Simulation summary

HSE06 gives cesium potassium tantalum oxide (CsKTa2O6) in Fm-3m, #225 a calculated energy band gap of 3.36 eV.
PBEsol+DMFT gives titanium chromium carbide (Ti2Cr2C3) in C2/m, #12 a largest local d moment surviving at long times in the paramagnet of 0.288 μ_B, a maximum instantaneous local moment of a d shell of 1.888 μ_B and a quasiparticle mass enhancement of 1.257.
r2SCAN+rVV10 gives lanthanum indium silicide (La2InSi2) in Immm, #71 a volume of 25.0 Å^3/atom.
LDA predicts that intermetallic ZnAg in I41/amd, #141 has a volume of 14.6 Å^3/atom. In experiments on ZnAg (Pm-3m), the volume is 15.72 Å³/atom (diffraction).
r2SCAN+rVV10 gives zirconium ruthenium cobalt carbide (ZrRuCo2C) in P4/mmm, #123 a volume of 11.8 Å^3/atom.
r2SCAN gives yttrium lutetium tungsten oxide (Y3Lu3WO12) in R3, #146 a maximum phonon frequency at Γ (simulation cell) of 801.8 1/cm and a ΔE_mix vs. R-3 Y6WO12 and R-3 Lu6WO12 of 1.866 meV atom⁻¹.
HSEsol gives intermetallic Ru5Al3 in P-6m2, #187 a calculated energy band gap of 0.00 eV.
PBEsol predicts that Cu2SSeSiTe in P21, #4 has a bulk modulus B_0 of 74 GPa.
BEEF-vdW predicts that MgCdS2 in P3m1 has a volume of 24.8 Å^3/atom.
LDA predicts that intermetallic TiPtNiAl in F-43m, #216 has a N(E) within ~0.2 eV of E_F of 0.861 states/eV per atom and a ⟨v_F⟩ of 2.905 10⁵ m/s.
HSE12s+SOC gives YRuSi in P-6m2 a calculated energy band gap of 0.00 eV.
r2SCAN gives ScNbCo4 in F-43m a lattice constant a of 6.717 Å, a ρ of 8.187 g/cm³ and a ⟨d_NN⟩ of 2.503 Å.